Computed values

Task: estimate the PET-OMAD-S (machine-learned potential) result for Sn2ZnHgSb4 in I-4 (remark: without LO-TO splitting).
Answer: highest optical phonon frequency at Γ 189 cm^-1

Task: estimate the r²SCAN result for IrBa in R-3m (pressure: 4 GPa) (remark: doubtful).
Answer: dilatation ΔV/V -25.42 %

Q: What does TM give for GaBNSb in P3m1 (remark: doubtful: it includes the strain energy of another functional's geometry)?
A: The formation energy is 0.1 eV per atom.

Task: estimate the LDA result for Sn3NbS8 in P-3m1.
Answer: mean atomic volume 21 Å3/atom

Q: What does r²SCAN+D3(BJ)-ATM give for V3Nb3Pt2 in Pmm2 (on the lattice of Ta3Nb3Pt2)?
A: The net spin moment is 0.5 μB per atom.

Task: estimate the PBEsol result for Ca2CuInS4 in I-42m (remark: without LO-TO splitting).
Answer: highest optical phonon frequency at Γ 295 cm^-1

Task: estimate the HSE06 result for Hg3Cd5S8 in P3m1 ((0001) in-plane biaxial strain of -3%, no out-of-plane cell relaxation).
Answer: mean nearest-neighbour (NN) spacing 2.502 Å, min. Cd–1NN distance 2.497 Å and distance from Cd to its farthest first-shell neighbor 2.505 Å

Q: What does PBEsol give for Sn2InAg in P4/mmm (under +4.5% shear between [100] and [001]) (remark: without LO-TO splitting)?
A: The highest optical phonon frequency at Γ is 116 cm^-1.

Task: estimate the PBEsol result for TaCs3S2Po2 in Fmm2.
Answer: bulk modulus 12 GPa

Q: What does SG4 give for NiSrSeO6 in P312?
A: The lowest q = 0 optical phonon frequency ν_opt (minus sign if imaginary) is 122.5 cm^-1.

Q: What does LDA give for YAgSe2 in P-3m1?
A: The bulk modulus is 77 GPa.

Task: estimate the AM05 result for CdRb2F2Cl2 in I4/mmm (pressure: 6 GPa) (remark: without LO-TO splitting).
Answer: highest optical phonon frequency at Γ 408 cm^-1

Q: What does LDA (VWN) give for Si3Sn in Pm-3m?
A: The mean carrier speed at the Fermi energy is 10.33 10⁵ m/s.

Q: What does vdW-DF-C09 give for Lu2Ba3O6 in I4/mmm (remark: doubtful: it includes the strain energy of another functional's geometry)?
A: The formation energy is -3.3 eV per atom.

Q: What does BEEF-vdW give for Al3InP2Sb2 in Cm?
A: The directionally averaged hole effective mass (harmonic mean) is 0.193 m_e.

Q: What does SevenNet-0 (machine-learned potential) give for BiCdSrNa in F-43m?
A: The longitudinal wave speed cL in a polycrystal is 2.279 km/s, the transverse elastic wave velocity in the polycrystal is 0.803 km/s and the θD^el is 86.04 K.

Task: estimate the MACE-MPA-0 (machine-learned potential) result for silver metaborate in C2/m (remark: without LO-TO splitting).
Answer: highest optical phonon frequency at Γ 1063 cm^-1

Task: estimate the TASK result for Na2ZnSnSe2S2 in C2.
Answer: directionally averaged hole effective mass (harmonic mean) 1.694 m_e

Q: What does HSE06+BSE give for InK2RbCl4 in P2/m (+1.5% isotropic strain within the (001) plane)?
A: The exciton binding energy (lowest direct state) is 1.011 eV, the lowest dipole-allowed exciton energy is 3.384 eV and the n_BSE(589 nm) is 1.988.

Task: estimate the PBEsol result for potassium azide in P4/mmm (remark: without LO-TO splitting).
Answer: highest optical phonon frequency at Γ 2179 cm^-1
As measured, KN3 (I4/mcm) has a highest zone-centre phonon of 2030 cm⁻¹ (powder, IR spectroscopy).

Task: estimate the HSE06+BSE result for SnCa6O8 in Fm-3m (at the lattice parameters of Cd6SnO8).
Answer: n_BSE(589 nm) 1.871

Task: estimate the LDA result for AlIn2ScN4 in P2/m.
Answer: electron band mass 0.30 m_e

Q: What does HSE06+D3(BJ) give for AsN2F5 in Immm (remark: without LO-TO splitting)?
A: The highest optical phonon frequency at Γ is 2477 cm^-1.

Q: What does r²SCAN give for CsLiS in R-3m?
A: The formation energy is -1.2 eV per atom.